Computed values

revPBE predicts that Mg<sub>2</sub>Zn (P-62m, no. 189) has a volume of 19.8 Å³ per atom.
rev-vdW-DF2 gives Hf<sub>2</sub>ZrS<sub>3</sub>Se<sub>3</sub> (P3m1, no. 156) (-0.75% isotropic strain within the (0001) plane) a volume of 23.2 Å³ per atom.
As measured, PdCu3 (Pm-3m) has a volume of 12.56 Å³/atom (diffraction). r2SCAN+SOC gives L12 PdCu3 (Pm-3m) a volume of 12.4 Å³ per atom.
DFT-PBE gives CaCdZn<sub>10</sub> (P6/mmm, no. 191) (+2.4% axial strain in the [11-20] direction) a volume of 17.7 Å³ per atom.
PET-OMAD-S (machine-learned potential) predicts that HfTi<sub>3</sub>Si<sub>8</sub> (Amm2, no. 38) has a volume of 14.4 Å³ per atom.
PBE+D3(BJ) gives Na<sub>5</sub>PF<sub>2</sub> (P4/mmm, no. 123) (under an applied pressure of 6 GPa) a volume of 16.2 Å³ per atom.
PET-OMat-S (machine-learned potential) predicts that PbSn2SSe2 (P-3m1) has a volume of 27.5 Å³ per atom.
SevenNet-l3i5+D3(BJ) (machine-learned potential) gives In5GaSe5S (P3m1) a volume of 28.3 Å³ per atom.
DFT-PBE gives In<sub>2</sub>GaAlAs<sub>4</sub> (Pm, no. 6) a volume of 26.5 Å³ per atom.
DFT-PBEsol gives MgAg2GeTe4 (I-4) (-2.4% biaxial strain in the (001) plane) a volume of 30.4 Å³ per atom.
DFT-PBEsol predicts that TaNbC<sub>2</sub> (P-6m2, no. 187) has a volume of 12.9 Å³ per atom.
Experimentally, C (Fd-3m) has a volume of 5.67 Å³/atom (diffraction). rev-vdW-DF2 gives C (R-3m, no. 166) a volume of 9.0 Å³ per atom.
DFT-PBEsol predicts that InGa<sub>3</sub>N<sub>4</sub> (Pm-3m, no. 221) has a volume of 10.3 Å³ per atom.
optB88-vdW gives Ru<sub>2</sub>Co (C2/c, no. 15) a volume of 12.8 Å³ per atom.
As measured, unstrained Mg2SiO4 (Pnma) has a volume of 10.37 Å³/atom (295 K, diffraction). DFT-PBEsol predicts that forsterite (Mg<sub>2</sub>SiO<sub>4</sub>) (-0.8% axial strain in the [100] direction) has a volume of 10.3 Å³ per atom.
In the lab, Li (R-3m) shows a volume of 21.06 Å³/atom (20 K, diffraction). DFT-r2SCAN gives 9R Li (R-3m) a volume of 20.4 Å³ per atom.
Measurements on Rb2KVF6 (Fm-3m) find a volume of 17.36 Å³/atom (diffraction). PET-OMat-S (machine-learned potential) predicts that Rb<sub>2</sub>KVF<sub>6</sub> (Fm-3m, no. 225) has a volume of 18.6 Å³ per atom.
r2SCAN+rVV10 predicts that W<sub>2</sub>SeTe<sub>3</sub> (P3m1, no. 156) has a volume of 24.3 Å³ per atom.
DFT-PBE predicts that Lu<sub>2</sub>GeSiO<sub>7</sub> (Pm, no. 6) has a volume of 12.9 Å³ per atom.
PET-MAD-S 1.6 (machine-learned potential) gives Pt<sub>5</sub>SbPb (P4/mmm, no. 123) a volume of 18.4 Å³ per atom.
PBE+D3(BJ) gives Nb<sub>2</sub>W<sub>2</sub>SSe<sub>7</sub> (P3m1, no. 156) (under an applied pressure of 2 GPa) a volume of 19.5 Å³ per atom.
In experiments on YN (Fm-3m), the volume is 14.65 Å³/atom (diffraction). DFT-PBE gives YN (P6<sub>3</sub>/mmc, no. 194) (starting from the NiAs-type structure) a volume of 15.1 Å³ per atom.
DFT-PBE gives Cd<sub>6</sub>S<sub>3</sub>Se<sub>2</sub>Te (P4/mmm, no. 123) a volume of 23.2 Å³ per atom.
optB88-vdW gives W<sub>3</sub>ZrSi<sub>5</sub> (Cm, no. 8) a volume of 15.4 Å³ per atom.